{"compound": "δ′-NbN", "system": "initial structure: NiAs type", "method": "PBEsol", "average volume per atom [Å³ per atom]": 10.6, "observed": "volume = 10.55 Å³/atom (diffraction)"}
{"compound": "Al2 C4 Mo3 Nb3", "space_group": "P-3m1", "system": "-1% [11-20] uniaxial strain", "method": "LAK", "average volume per atom [Å³ per atom]": 13.2}
{"compound": "Ga5AlN5P", "space_group": "P3m1", "system": "at 4 GPa", "method": "PBEsol", "average volume per atom [Å³ per atom]": 12.1}
{"compound": "Au1 Co4 Ga1 S8", "space_group": "F-43m", "system": "under 4 GPa", "method": "PET-OMat-S+D3(BJ) (machine-learned potential)", "average volume per atom [Å³ per atom]": 15.3}
{"compound": "Ge1 Si1", "space_group": "P-3m1", "method": "GFN1-xTB (tight binding)", "average volume per atom [Å³ per atom]": 23.1}
{"compound": "Nb2CAs MAX phase", "space_group": "P63/mmc", "system": "-1.2% biaxial strain in the (0001) plane", "method": "PBEsol", "average volume per atom [Å³ per atom]": 13.9}
{"compound": "Bi1 La2 O6 Sc1", "space_group": "R3", "method": "PBEsol", "average volume per atom [Å³ per atom]": 15.1}
{"compound": "Pb4 S3 Se1", "space_group": "Cmmm", "system": "biaxially strained by -1.5% in the (001) plane", "method": "PBE", "average volume per atom [Å³ per atom]": 27.3}
{"compound": "B1 Lu1 Ru1", "space_group": "P-62m", "method": "PET-OMAD-S (machine-learned potential)", "average volume per atom [Å³ per atom]": 13.7}
{"compound": "NbWSi4", "space_group": "C2/m", "system": "+1.5% uniaxial strain along [010]", "method": "PBE", "average volume per atom [Å³ per atom]": 14.3}
{"compound": "rutile TiO2", "system": "+1% [100] uniaxial strain", "method": "PBEsol", "average volume per atom [Å³ per atom]": 10.4, "observed": "unstrained TiO2 (P42/mnm): volume = 10.41 Å³/atom (diffraction)"}
{"compound": "tetragonal Ru2Si3", "method": "PBEsol", "average volume per atom [Å³ per atom]": 13.6, "observed": "volume = 13.47 Å³/atom (diffraction)"}
{"compound": "Cd3 In2 O8 Sn1", "space_group": "Cm", "system": "biaxially strained by +1.6% in the (010) plane", "method": "PBEsol", "average volume per atom [Å³ per atom]": 14.5}
{"compound": "As8 Ga7 Sb1", "space_group": "Pm", "method": "GFN1-xTB (tight binding)", "average volume per atom [Å³ per atom]": 24.7}
{"compound": "As1 Fe1 Pt1", "space_group": "P-62m", "system": "biaxially strained by -1.2% in the (0001) plane", "method": "PET-OMat-S (machine-learned potential)", "average volume per atom [Å³ per atom]": 14.7}
{"compound": "Ba2ScTaO6", "space_group": "P4/mmm", "method": "SevenNet-l3i5 (machine-learned potential)", "average volume per atom [Å³ per atom]": 14.5}
{"compound": "WMo3S8", "space_group": "Cm", "system": "+1.5% uniaxial strain along [001]", "method": "GFN1-xTB (tight binding)", "remark": "doubtful: it relaxed to a cell whose proportions differ from the given one's by over 8%", "average volume per atom [Å³ per atom]": 17.6}
{"compound": "O3 Ti1 Zn1", "space_group": "Pna2_1", "system": "biaxially strained by +3% in the (001) plane", "method": "r²SCAN", "average volume per atom [Å³ per atom]": 10.4}
{"compound": "Mo3 Re1 S8", "space_group": "Imm2", "system": "-0.75% [100] uniaxial strain", "method": "GFN1-xTB (tight binding)", "remark": "doubtful: it relaxed to a cell whose proportions differ from the given one's by over 8%", "average volume per atom [Å³ per atom]": 17.7}
{"compound": "MgZn2-type ScRu2", "system": "biaxially strained by +2.25% in the (10-10) plane", "method": "PET-OMat-S (machine-learned potential)", "average volume per atom [Å³ per atom]": 16.7}
{"compound": "Fe1 Se1", "space_group": "P4/nmm", "method": "rev-vdW-DF2", "remark": "doubtful", "average volume per atom [Å³ per atom]": 18.2, "observed": "volume = 19.68 Å³/atom (293 K, diffraction)"}
{"compound": "Ge1 Hg1 Li2 O4", "space_group": "C222_1", "system": "-1.5% [010] uniaxial strain", "method": "SevenNet-0+D3(BJ) (machine-learned potential)", "average volume per atom [Å³ per atom]": 12.7}
{"compound": "cubic perovskite CsCaCl3", "space_group": "Pm-3m", "system": "-3% biaxial strain in the (110) plane", "method": "LDA", "average volume per atom [Å³ per atom]": 27.8}
{"compound": "Co1 Cu3", "space_group": "I4/mmm", "method": "PBEsol", "average volume per atom [Å³ per atom]": 11.1}